| Formula | Symmetry | Case | Method | Remark | Bulk modulus [GPa] | experiment |
|---|---|---|---|---|---|---|
| rock salt CeS | - | - | MACE-MPA-0 (machine-learned potential) | - | 72 | bulk modulus 82 GPa (powder, isothermal, static compression) |
| ZrSiO₄ | Cmmm | - | DFT (PBE) | - | 231 | ZrSiO4 (zircon, tetragonal, I41/amd): bulk modulus 230 GPa (earlier measurement) |
| SnSi₂Ge₃ | P3m1 | - | DFT (r2SCAN) | - | 71 | - |
| HfZr2WF12 | R-3m | - | PET-OMat-S (machine-learned potential) | doubtful: it relaxed to a cell whose proportions differ from the given one's by over 8% | 75 | - |
| MgO | - | - | DFT (PBEsol) | - | 158 | bulk modulus 160 GPa (NaCl-type cubic, powder, 300 K, synchrotron XRD in diamond-anvil cell) |
| Ga4SbAs3 | P-43m | on the lattice of In4SbAs3 | DFT (PBE) | - | 16 | - |
| BiGaN₂ | R3̄m | - | optB88-vdW | - | 138 | - |
| SbAsF6 | Pm | - | PET-MAD-S 1.6+D3(BJ) (machine-learned potential) | doubtful: it relaxed to a cell whose proportions differ from the given one's by over 8% | 18 | - |
| TlAlAs2 | P4/mmm | - | PET-MAD-S 1.6 (machine-learned potential) | - | 48 | - |
| Hf₅ZrCN₅ | Cm | - | PET-OMat-S (machine-learned potential) | - | 247 | - |
| HgS | P6₃mc | started as P63mc (form 2) | DFT (PBEsol) | - | 60 | HgS (α (cinnabar), P3121): bulk modulus 19.4 GPa (298 K) |
| AlAs | - | - | DFT (PBEsol) | - | 72 | bulk modulus 77 GPa (zincblende) |
| MgZr₂N₃Br | P4/mmm | on the lattice of MgZr2N3I | DFT (PBEsol) | - | 72 | - |
| wurtzite MgTe | - | - | MACE-MPA-0 (machine-learned potential) | - | 34 | - |
| KSbN₂O₈ | R3̄ | - | PET-OMat-S (machine-learned potential) | - | 42 | - |
| Li | Fm3̄m | - | PET-MAD-S 1.6 (machine-learned potential) | - | 14 | Li (Im-3m): bulk modulus 11.55 GPa (isothermal) |
| SiGe | P63/mmc | - | DFT (PBE) | - | 72 | - |
| MoSi2-type FeAl₂ | - | - | DFT (PBEsol) | - | 156 | - |
| PbMgSeTe | R3m | - | DFT-LDA | - | 39 | - |
| HgInGaTe₄ | I4̄ | - | DFT (r2SCAN) | - | 27 | - |
| GeSiC2 | P3m1 | - | DFT (PBEsol) | - | 204 | - |
| CoAlNi₂ | R3m | - | EAM (force field) | doubtful: it relaxed to a cell whose proportions differ from the given one's by over 8% | 117 | - |
| Ag₂TaNbO₆ | R3 | - | MACE-MPA-0 (machine-learned potential) | - | 123 | - |
| Pd | - | - | DFT (PBE) | - | 169 | bulk modulus 182 GPa (293 K) |